{"formula": "TlBiTe2", "sg": "R3m", "xc": "HISS", "calculated bandgap energy [eV]": 1.02}
{"formula": "V4ZnGeC2", "sg": "P-6m2", "xc": "r2SCAN", "calculated bandgap energy [eV]": 0.00}
{"formula": "monoclinic AcAs4K2LaLi4", "sg": "C2/m", "xc": "HSE06", "calculated bandgap energy [eV]": 1.50}
{"formula": "trigonal AlAsInP", "sg": "P3m1", "case": "[1-100], [0001] shear strain component = +4.5%", "xc": "PBEsol+D3(BJ)", "calculated bandgap energy [eV]": 0.78}
{"formula": "alpha-tin monosulfide", "case": "-1.2% isotropic strain within the (010) plane", "xc": "WC", "calculated bandgap energy [eV]": 0.89, "expt.": "unstrained SnS (orthorhombic, Pnma): band gap 1.1 eV (approximate)"}
{"formula": "InGaAl4P6", "sg": "P3m1", "xc": "GW (G0W0@r2SCAN)", "calculated bandgap energy [eV]": 2.09}
{"formula": "chalcopyrite zinc silicon arsenide", "case": "under 3 GPa", "xc": "evGW0@PBEsol", "calculated bandgap energy [eV]": 1.38, "expt.": "ZnSiAs2 (I-42d) at ambient pressure: band gap 1.74 eV (experimental pseudodirect gap quoted from Landolt-Börnstein)"}
{"formula": "Cs3AuI2", "sg": "I4/mmm", "xc": "PBEsol+D3", "calculated bandgap energy [eV]": 2.73}